Calculated properties

| compound | space group | system | observed | method | remark | result |
|---|---|---|---|---|---|---|
| GaAlAs2 | #8 | - | - | DFT-LDA | - | calculated band gap 0.96 eV |
| PtSSe | - | sheet | - | DFT (PBEsol) | - | lattice parameter a 3.612 Å; lattice parameter b 18.78 Å; mean NN distance 2.414 Å; vertical distance between the top and bottom atoms 2.699 Å; d_min(Se–first shell) 2.480 Å; first-shell Se bond distance (max.) 2.508 Å |
| Ba6VSiO10 | #121 | - | - | DFT (PBEsol) | - | crystal density 5.802 g cm⁻³; mean NN distance 2.150 Å; lattice parameter a 7.262 Å; cell parameter along the c axis 11.54 Å; avg. NN distance at the V site (4 neighbors) 1.775 Å |
| SnGe3TeSe3 | Pm | +2.4% biaxial strain in the (001) plane, other dimensions held | - | DFT-LDA | - | calculated band gap 0.50 eV |
| Gd2PtIn8 | P4/mmm | - | - | PBE+U | - | calculated E_CBM − E_VBM over the mesh k-points only (may exceed the true Eg, taken as 0 if below 0.1 eV) 0.00 eV |
| Ni4GeSi3 | #6 | (001) plane strained biaxially by +3%, remaining dimensions unchanged | - | DFT (PBEsol) | - | electronic DOS in a window of about ±0.2 eV centered on the Fermi energy 0.287 states/eV per atom |
| MgMnTe2 | #156 | at the lattice parameters of MgZnTe2 | - | rSCAN | - | maximum spin magnetic moment on a single atom 4.384 Bohr magnetons |
| Fe8Co3Si5 | #221 | - | - | DFT (PBE) | - | cell volume per atom 10.7 Å³ per atom |
| AlB3P4 | P-43m | - | - | PET-OMAD-S (machine-learned potential) | - | cell volume per atom 13.7 Å³ per atom |
| MgCuAl4O8 | #216 | uniaxially strained by +2% along [001] | - | DFT (PBEsol) | - | electronic DOS in a window of about ±0.4 eV centered on the Fermi energy 0.236 states/eV per atom; spin polarisation near the Fermi level -76.83 %; maximum spin magnetic moment on a single atom 0.608 Bohr magnetons; strain energy Es 1.246 meV atom⁻¹; uniaxial stress (tension positive) 2.483 GPa |
| TaPtSe2Te2 | P3m1 | - | - | LDA (VWN) | - | calculated band gap 0.00 eV |
| Cu2BiSbO4 | #11 | - | - | PBE+D3(BJ) | - | crystal density 7.652 g cm⁻³; mean NN distance 2.057 Å; lattice parameter a 5.281 Å; lattice parameter b 3.560 Å; cell parameter along the c axis 12.05 Å; β (conventional cell) 90.64 deg |
| scheelite sodium perrhenate | - | - | - | DFT (PBEsol) | - | cell volume per atom 13.9 Å³ per atom |
| Ba2MnFeO6 | #123 | - | - | r2SCAN meta-GGA | - | electronic DOS in a window of about ±0.2 eV centered on the Fermi energy 0.105 states/eV per atom; spin polarisation near the Fermi level 80.62 %; maximum spin magnetic moment on a single atom 3.154 Bohr magnetons |
| In6N5P | #156 | ε_biax = -0.8% in the (0001) plane | - | DFT (PBEsol) | - | cell volume per atom 16.7 Å³ per atom |
| Ba2ZrTiO6 | #38 | uniaxially strained by -0.5% along [100] | - | DFT (PBE) | - | first-shell Ti bond distance (max.) 1.966 Å; mean transverse strain ε_trans 0.166 % |
| HfMoCN | R3m | - | - | SevenNet-0 (machine-learned potential) | - | cell volume per atom 11.0 Å³ per atom |
| Na3Y3Se5S | Cm | - | - | DFT (PBEsol) | - | total (electronic + ionic) dielectric constant 14.0 |
| WSeTe | #186 | - | - | vdW-DF-cx | - | enthalpy of formation -0.22 eV atom⁻¹ |
| FeCoNi | #44 | uniaxially strained by +0.5% along [010] | - | PET-OMat-S (machine-learned potential) | - | strain energy Es 0.099 meV atom⁻¹; uniaxial stress (tension positive) 0.561 GPa |
| MnFeNi2 | P4/mmm | - | - | PET-OMat-S (machine-learned potential) | - | enthalpy of formation -0.03 eV atom⁻¹ |
| TiVSi2 | Pmmm | - | - | DFT (PBEsol) | - | electronic DOS in a window of about ±0.2 eV centered on the Fermi energy 0.691 states/eV per atom |
| AgSb2GaSe5 | #156 | - | - | optB88-vdW | - | enthalpy of formation -0.26 eV atom⁻¹ |
| CoNi4Si10 | Immm | - | - | DFT (PBE) | - | lattice parameter a 3.837 Å; lattice parameter b 5.394 Å; cell parameter along the c axis 19.19 Å; crystal density 4.805 g cm⁻³; mean NN distance 2.329 Å; d_min(Ni–first shell) 2.332 Å |
| Ni2InSb | #4 | under 12 GPa | - | WC | - | electronic DOS in a window of about ±0.2 eV centered on the Fermi energy 0.407 states/eV per atom |
| TiCu2Al | #99 | - | TiCu2Al (Fm-3m): volume 13.66 Å³/atom (diffraction) | PET-OMat-S (machine-learned potential) | - | cell volume per atom 13.9 Å³ per atom |
| Hf2TiC3 | #71 | - | - | DFT (PBEsol) | - | crystal density 10.61 g cm⁻³; mean NN distance 2.235 Å; lattice parameter a 3.192 Å; lattice parameter b 4.521 Å; cell parameter along the c axis 9.562 Å; avg. NN distance at the Ti site (6 neighbors) 2.232 Å |
| AlSbO2Se2 | #65 | - | - | PW91 | - | electronic DOS in a window of about ±0.2 eV centered on the Fermi energy 0.355 states/eV per atom |
| Ag3Mo | #225 | - | - | MACE-MPA-0 (machine-learned potential) | not the ground state | C11 91.74 GPa; C12 104.2 GPa; C44 74.80 GPa |
| Li3Ag3H5Br | #156 | - | - | DFT (PBEsol) | - | cell volume per atom 11.4 Å³ per atom |
| Ni3Fe | #166 | uniaxially strained by -3.6% along [0001] | unstrained Ni3Fe (Pm-3m): volume 11.14 Å³/atom (diffraction) | PET-OMat-S (machine-learned potential) | - | cell volume per atom 10.4 Å³ per atom |
| Fe4Ni3 | Immm | -1.2% biaxial strain in the (001) plane | - | MEAM (force field) | - | strain energy Es 3.746 meV atom⁻¹; mean in-plane stress σ∥ (positive = tensile) -4.379 GPa |